{"formula": "triclinic Sn₇Be₈GeAs₁₂P₄(0 1 -2) surface", "sg": "No. 1", "xc": "r²SCAN", "remark": "may be polar", "E_surf [J m⁻²]": 0.91}
{"formula": "LiNiNbO4", "sg": "P4322", "xc": "r2SCAN+U", "density [g/cm3]": 4.78, "energy relative to the most stable decomposition products [meV per atom]": 44}
{"formula": "trigonal K₆OTe₂", "sg": "No. 164", "xc": "r2SCAN+rVV10", "elastic shear modulus [GPa]": 12, "elastic modulus [GPa]": 31}
{"formula": "monoclinic Hg₄Ag₅P₈Cl₅", "sg": "No. 12", "xc": "r²SCAN", "net magnetic moment μ [μ_B/atom]": 0.00}
{"formula": "triclinic WCd₈Hg₇Se₈S₈", "sg": "No. 1", "xc": "r2SCAN+rVV10", "volume per atom [A^3/atom]": 26.9}
{"formula": "BaSi4O9", "sg": "P-6c2", "case": "gap: G0W0, wavelength: 193, thickness: 500", "xc": "G0W0@r2SCAN", "calculated target G0W0 bandgap for the scissors-shifted spectrum [eV]": 7.65}
{"formula": "Tl3SiTe3", "sg": "P-1", "case": "(001) surface", "xc": "r2SCAN+rVV10", "E_surf [J m⁻²]": 0.30}
{"formula": "triclinic Al₃Fe₃Ge₂(0 1 -1) surface", "sg": "No. 2", "xc": "r²SCAN", "WF [eV]": 4.41}
{"formula": "tetragonal LaBaO", "sg": "No. 129", "xc": "r²SCAN", "Wulff shape elongation": 1, "equilibrium morphology flatness": 1.183, "surface area fraction of the dominant form on the equilibrium crystal shape [%]": 50, "mean specific surface energy of the Wulff polyhedron [J m⁻²]": 0.44, "formation energy E_f of 5 nm NPs [eV/atom]": -1.885, "equilibrium morphology sphericity": 0.93}
{"formula": "cubic ReHf₂Li", "sg": "No. 225", "xc": "r²SCAN", "bulk modulus B0 [GPa]": 144}
{"formula": "AcN", "sg": "P63mc", "xc": "HSE06", "calculated band gap [eV]": 0.87}
{"formula": "Ba3Ru2O7", "sg": "I4/mmm", "xc": "r²SCAN", "Wulff shape elongation": 1, "equilibrium morphology flatness": 1.986, "surface area fraction of the dominant form on the equilibrium crystal shape [%]": 51, "mean specific surface energy of the Wulff polyhedron [J m⁻²]": 0.71, "formation energy E_f of 5 nm NPs [eV/atom]": -2.099, "equilibrium morphology sphericity": 0.81}
{"formula": "tetragonal PtLa₂BaO₅", "sg": "No. 127", "observed": "volume 15.73 Å³/atom (diffraction)", "xc": "r²SCAN", "volume per atom [A^3/atom]": 15.8}
{"formula": "monoclinic MoScN₂", "sg": "No. 12", "xc": "r²SCAN", "formation enthalpy [eV/atom]": -1.36}
{"formula": "rhombohedral V₆SnO₁₂", "sg": "No. 148", "xc": "r²SCAN", "remark": "the magnetic order is undecided", "largest atomic magnetic moment [μB]": 1.33, "saturation magnetization [T]": 0.61, "Fermi-level spin polarization magnitude [%]": 100, "energy of the lowest non-ferromagnetic order relative to the ferromagnetic state [meV per magnetic atom]": 1}
{"formula": "hexagonal Co₆Ca₆IBr₂", "sg": "No. 187", "xc": "r²SCAN", "remark": "the magnetic order is undecided", "net magnetic moment μ [μ_B/atom]": 0.45}
{"formula": "scheelite-type MoBaO₄", "sg": "No. 88", "observed": "formation enthalpy -1516.3 kJ/mol (tetragonal, 298 K)", "xc": "r²SCAN", "formation enthalpy [eV/atom]": -2.76}
{"formula": "orthorhombic Sn₃CoAg₈Te₄S₈", "sg": "No. 42", "xc": "HSE06", "calculated band gap [eV]": 0.00}
{"formula": "HgB4O7", "sg": "Pmn21", "xc": "a calculation of effective masses (r2SCAN on HSE06's structure, without spin-orbit coupling)", "electron DOS mass [m0]": 0.73, "hole density-of-states effective mass [m0]": 6.65, "average hole effective mass [m0]": 3.93, "closest approach in energy of the next band to the lowest conduction band in the vicinity of the CBM [eV]": 0.41, "m*e along the lightest axis [m0]": 0.72, "effective electron mass mn* in the direction of largest mass [m0]": 0.87}
{"formula": "Sr6CaSn(BO3)6", "sg": "R-3", "case": "interstitial Mg", "xc": "r2SCAN, against HSE06's band edges", "position of the defect's donor level below E_CBM [eV]": 2.42, "deepest defect level measured from the nearest band edge [eV]": 2.42}
{"formula": "orthorhombic Pt₂Pd₃Sb(0 0 1) surface", "sg": "No. 65", "xc": "r²SCAN", "E_surf [J m⁻²]": 1.48}
{"formula": "HfFeAs", "sg": "Pnma", "xc": "r²SCAN", "formation enthalpy [eV/atom]": -0.66}
{"formula": "tetragonal AlLi₂BO₄", "sg": "No. 82", "xc": "TASK", "calculated Eg,dir^TASK − Eg,fund^TASK [eV]": 0.29}
{"formula": "triclinic CuZr₆O(1 2 1) surface", "sg": "No. 2", "xc": "r2SCAN+rVV10", "WF [eV]": 3.86}